| compound | space group | system | expt. | theory | remark | result |
|---|---|---|---|---|---|---|
| hexagonal La5FePb3 | P6_3/mcm | - | - | DFT-PBE | - | largest spin moment on one atom 0.430 μB |
| orthorhombic Ga2S2Se | Imm2 | biaxially strained by +2.4% in the (100) plane | - | DFT-PBE | - | computed smallest direct gap 0.549 eV |
| orthorhombic NbTi3O8 | Pmm2 | +4.5% equibiaxial strain in (100), other strain components zero | - | DFT-r2SCAN | - | density of states within about 0.4 eV of the Fermi level 0.565 states/eV per atom; energy relative to the unstrained cell 56.29 meV/atom; mean in-plane stress, positive in tension 10.71 GPa |
| cubic PtNiSi | F-43m | - | - | DFT (LDA) | - | volume 13.9 Å³ per atom |
| cubic K2Fe2O3 | I2_13 | - | - | PBE+U | - | energy of formation -1.52 eV per atom |
| HfMoO5 | C2 | - | - | PET-MAD-S 1.6 (machine-learned potential) | - | volume 12.3 Å³ per atom |
| trigonal AlGa2As3 | P3m1 | - | - | PET-OMAD-S (machine-learned potential) | - | lowest optical phonon at the zone centre (negative if imaginary) 52.96 cm⁻¹ |
| orthorhombic MnPtNi6 | Pmm2 | - | - | MACE-MPA-0 (machine-learned potential) | - | energy of formation -0.08 eV per atom |
| orthorhombic ruthenium diphosphide | Pnnm | keeping the RuAs2 lattice | - | DFT (LDA) | - | elastic Debye temperature 569.4 K |
| Zr2GeSiO8 | I-4 | - | - | AM05 | doubtful: it includes the strain energy of another functional's geometry | energy of formation -2.95 eV per atom |
| orthorhombic MnNiF4 | Cmmm | uniaxial [100] strain of -1.6% | - | PBE+U | - | volume 12.3 Å³ per atom |
| potassium nitrate-IV | - | - | volume = 15.96 Å³/atom (298 K, diffraction) | PET-MAD-S 1.6+D3(BJ) (machine-learned potential) | - | volume 15.0 Å³ per atom |